Computed values

BiI3-type SmI3; r2SCAN+rVV10; volumetric mass density 4.99 g/cm^3 [measured: density = 5.1 g/cm³]
LiFe2VS4 (space group P-42m); r2SCAN+rVV10; volumetric mass density 3.19 g/cm^3; ΔE vs. competing phases 58 meV/atom; cohesive energy of the solid 4.49 eV per atom
MnSeO3 (space group P-31m); r2SCAN+U; maximum local moment m_max 4.22 Bohr magnetons; saturation magnetisation μ_0M_s 0.00 T; min(E_non-FM) − E_FM -62 meV per magnetic atom [measured: MnSeO3 (Pnma): ordered moment = 4.64 μB (for Mn, 2.6 K, neutron powder diffraction)]
CsBeTaO4 (space group F-43m); r²SCAN; volumetric mass density 4.96 g/cm^3; ΔE vs. competing phases 49 meV/atom; cohesive energy of the solid 6.22 eV per atom
K2SiO3 (space group C2/m); r2SCAN+rVV10; volumetric mass density 2.54 g/cm^3; ΔE vs. competing phases 130 meV/atom; cohesive energy of the solid 4.99 eV per atom [measured: K2SiO3 (phase not stated): density = 2.27 g/cm³]
Ca2Rh2Bi (space group C2/c); r²SCAN; average volume per atom 23 A^3/atom
Ir2CdB2 (space group Fddd); GGA-PBE; volumetric mass density 12.16 g/cm^3; ΔE vs. competing phases -21 meV/atom; cohesive energy of the solid 5.78 eV per atom; DOS at E_F 0.14 per eV per atom
BaCoTeO6 (space group P6322); r2SCAN+U; formation enthalpy -1.7 eV per atom